- trigonal magnesium nickel oxide (Mg6Ni5O12) in P3_1: r2SCAN+U net magnetization 0.0 μ_B/atom
- CsZnInAs2 in P21/c: HSE06, with r2SCAN's spin-orbit correction calculated bandgap of the photodiode absorber 0.63 eV
- MoAlB MAB phase in Cmcm: r2SCAN D_calc 6.41 g/cc, energy above the convex hull of competing phases -44 meV/atom, atomisation energy per atom 5.62 eV atom⁻¹, density of states at the Fermi level 0.22 per eV per atom [expt.: density 6.373 g/cm³]
- W3MoAl4B4 in Amm2: r2SCAN D_calc 9.58 g/cc, energy above the convex hull of competing phases -2 meV/atom, atomisation energy per atom 6.09 eV atom⁻¹, density of states at the Fermi level 0.18 per eV per atom
- cubic lithium ruthenium silicide (LiRu2Si) in Fm-3m: r2SCAN net magnetization 0.0 μ_B/atom
- trigonal zirconium nitride (Zr8N9) in P-31m, spin-orbit: if heavy: linear response in r2SCAN electron-phonon coupling strength 0.62
- triclinic Ca8Cr3RhV4O24 in P-1: r2SCAN+U heat of formation -2.8 eV atom⁻¹
- NaTaO3 in R3c: r2SCAN+rVV10 shear modulus μ 76 GPa, Young's modulus 195 GPa
- SrTe in P63/mmc: r2SCAN shear modulus μ 21 GPa, Young's modulus 53 GPa
- UVO5 in Pbcm, temperature: 300: Boltzmann equation in PET-OMat, on a structure that the potential relaxed and DFT didn't relative coherence contribution to the lattice thermal conductivity at 300 K (BTE, machine-learned potential) 21.02 %, τ_4ph⁻¹/τ_tot⁻¹ for heat-carrying phonons at T = 300 K (machine-learned potential, Boltzmann equation) 12.8 %, MLIP-BTE mean free path Λ_50 at 50% thermal conductivity accumulation at 300 K 5.7 nm, lattice thermal conductivity along the a axis at 300 K from the Boltzmann transport equation with a machine learning interatomic potential 2.73 W/mK, b-axis lattice thermal conductivity at 300 K (machine-learned interatomic potential, phonon BTE) 1.91 W/mK, phonon thermal conductivity along the c axis at 300 K from the BTE with an ML potential 2.45 W/mK
- GdNiO2 in C2/m: r2SCAN+U calculated minimum direct energy gap 2.36 eV
- triclinic barium magnesium fluoride (Ba6Mg11F34) in P-1: r2SCAN mean atomic volume 13 Å3/atom [expt.: volume 13.25 Å³/atom (diffraction)]
- CuNi4O5 in C2/m: r2SCAN+U shear modulus μ 93 GPa, Young's modulus 242 GPa
- monoclinic zinc hafnium titanium nitride (Zn2HfTiN4) in Pc: r2SCAN ε_elec from r2SCAN 7.42
- rhombohedral titanium aluminum carbide (Ti2AlC) in R-3m: r2SCAN D_calc 4.02 g/cc, energy above the convex hull of competing phases 47 meV/atom, atomisation energy per atom 5.89 eV atom⁻¹, density of states at the Fermi level 0.31 per eV per atom [expt.: Ti2AlC (211 MAX phase, P63/mmc): density 4.1 g/cm³]
- cubic SnGeBr8 in F-43m: r2SCAN ε_elec from r2SCAN 3.15
- hexagonal Pt2SnBi intermetallic in P-6m2: r2SCAN ρ(300 K) 13 uOhm cm
- BS in R-3m: HSE06 calculated minimum direct energy gap 3.99 eV
- rhombohedral ZnIn3AsSe4 in R3m: r2SCAN net magnetization 0.0 μ_B/atom
- Hf3CoRh2Bi3 in I-4m2: r2SCAN shear modulus μ 61 GPa, Young's modulus 159 GPa
- rhombohedral SiAs in R3m: HSE06 calculated VBM–CBM gap 0.9 eV [expt.: SiAs (C2/m): band gap 1.45 eV (powder, diffuse reflectance)]
- tetragonal manganese iron sulfide (Mn4FeS5) in P4/nmm: r2SCAN net magnetization 0.0 μ_B/atom
- orthorhombic lithium nickel hydride (LiNi2H4) in Cmcm: r2SCAN D_calc 4.75 g/cc, atomisation energy per atom 3.07 eV atom⁻¹, density of states at the Fermi level 0.154 per eV per atom
- Sr4Ag2HgCd3V6O24 in C2/c: Boltzmann equation in r2SCAN proportion of the phonon thermal conductivity due to interband tunnelling at 300 K in r2SCAN 63 %, ratio of κ_L in the most conductive direction to that in the least conductive at 300 K (Boltzmann transport, r²SCAN) 1.21, lowest directional κ_L at 300 K (r2SCAN, phonon BTE) 0.91 W/mK, mean relative phonon linewidth at 300 K (r2SCAN) 5.3 %, average lattice thermal conductivity at 300 K from the Boltzmann transport equation with r2SCAN 1.02 W/mK